When SnGeSi2O8 (P1) ((001) plane strained biaxially by +2.4%) is calculated with PET-OMAD-S (machine-learned potential), the average volume per atom is 16.0 Å^3/atom. When VNiNa2O4 (C2/m) is calculated with DFT (PBE), the average volume per atom is 10.5 Å^3/atom. Measurements on GeS2 (I-42d) find a volume of 22.88 Å³/atom (diffraction). When GeS2 (P42/nmc) is calculated with PBE+D3(BJ), the average volume per atom is 21.9 Å^3/atom. We ran rev-vdW-DF2 on LaCaC12 (P4/mmm) and found that its average volume per atom is 14.1 Å^3/atom. When ordered Ga0.75Al0.25N (P-43m) (uniaxial strain ∥ [111]: +0.5%) is calculated with PET-OMAD-S (machine-learned potential), the average volume per atom is 11.2 Å^3/atom. We ran MACE-MPA-0 (machine-learned potential) on Bi3AlGa2 (I-4m2) and found that its average volume per atom is 32.7 Å^3/atom. When MgMnTe2 (P3m1) is calculated with PET-OMat-S+D3(BJ) (machine-learned potential) (remark: not the ground state), the average volume per atom is 31.8 Å^3/atom. We ran MACE-MPA-0 (machine-learned potential) on Hf3WO8 (C2/m) and found that its average volume per atom is 12.7 Å^3/atom. We ran MACE-MPA-0 (machine-learned potential) on Cr2BiYO6 (R3) ((0001) plane strained biaxially by +3.6%) and found that its average volume per atom is 13.3 Å^3/atom. In experiments on ZrSrO3 (Pnma), the volume is 13.79 Å³/atom (diffraction). When ZrSrO3 (P4/mbm) is calculated with DFT (PBEsol), the average volume per atom is 13.8 Å^3/atom. When HfAl2SrO6 (P4/mmm) (at a pressure of 2 GPa) is calculated with PET-OMat-S (machine-learned potential), the average volume per atom is 10.1 Å^3/atom. When PdPtSi (F-43m) is calculated with SevenNet-0 (machine-learned potential), the average volume per atom is 15.7 Å^3/atom. We ran DFT (PBEsol) on FeCo6Ni (Pm) and found that its average volume per atom is 10.5 Å^3/atom. Experimentally, unstrained La2WO6 (Pmn21) has a volume of 15.04 Å³/atom (298 K, diffraction). We ran r2SCAN meta-GGA on La2WO6 (P212121) (-1% uniaxial strain along [010]) and found that its average volume per atom is 14.8 Å^3/atom. We ran DFT (PBEsol) on Ti4CN (I-4m2) (uniaxial strain ∥ [100]: -1%) and found that its average volume per atom is 12.6 Å^3/atom. When InH2F (P4/mmm) (uniaxial strain ∥ [001]: +1.5%) is calculated with DFT-LDA, the average volume per atom is 15.1 Å^3/atom. We ran DFT (PBEsol) on SnSc2BaO6 (P4/mmm) and found that its average volume per atom is 13.5 Å^3/atom. As measured, unstrained V (Im-3m) has a volume of 13.85 Å³/atom (300 K, diffraction). We ran r2SCAN meta-GGA on bcc V ((110) plane strained biaxially by +0.5%) and found that its average volume per atom is 13.3 Å^3/atom. In experiments on unstrained Pb3Sr (P4/mmm), the volume is 30.84 Å³/atom (diffraction). We ran DFT (PBEsol) on Pb3Sr (Pm-3m) ((001) plane strained biaxially by -3%) and found that its average volume per atom is 29.2 Å^3/atom. We ran MACE-MPA-0 (machine-learned potential) on CuCoSi2 (Pmc21) ((001) plane strained biaxially by +2%) and found that its average volume per atom is 12.6 Å^3/atom. When HfWO4 (P-421m) is calculated with DFT (PBE), the average volume per atom is 12.2 Å^3/atom. When TiZrZn2O6 (R-3) (R-3 site ordering, fraction of unlike pairs = 0%) is calculated with rigid-ion Morse (force field), the average volume per atom is 11.0 Å^3/atom. When ordered HgSe0.25Te0.75 (P-43m) (uniaxial strain ∥ [111]: -2.4%) is calculated with SevenNet-0+D3(BJ) (machine-learned potential), the average volume per atom is 33.3 Å^3/atom. We ran PET-OMat-S (machine-learned potential) on NbHfC2 (P-6m2) and found that its average volume per atom is 12.4 Å^3/atom. In the lab, unstrained EuS (Fm-3m) shows a volume of 26.58 Å³/atom (diffraction). When rocksalt EuS (Fm-3m) (uniaxial strain ∥ [111]: +0.8%) is calculated with DFT (PBE), the average volume per atom is 24.9 Å^3/atom. When SnZrS3Te (P3m1) ((0001) plane strained biaxially by -0.5%) is calculated with PBE+D3(BJ), the average volume per atom is 24.0 Å^3/atom. We ran PET-OMat-S (machine-learned potential) on Al2In2Ba (Imm2) and found that its average volume per atom is 27.3 Å^3/atom. When Co3RuGeSi3 (R3) is calculated with PET-OMat-S (machine-learned potential), the average volume per atom is 11.9 Å^3/atom. Experiment gives Sn (I41/amd) a volume of 27.06 Å³/atom (298 K, diffraction). When simple cubic Sn is calculated with r2SCAN meta-GGA, the average volume per atom is 28.6 Å^3/atom. We ran SevenNet-l3i5 (machine-learned potential) on GeSiCSn (Pmn21) (uniaxial strain ∥ [100]: +1.5%) and found that its average volume per atom is 17.4 Å^3/atom. We ran r2SCAN+D3(BJ) on HfZrTa2Se8 (P2/m) and found that its average volume per atom is 23.5 Å^3/atom. When Re3C (Cmcm) is calculated with DFT (PBEsol), the average volume per atom is 12.2 Å^3/atom.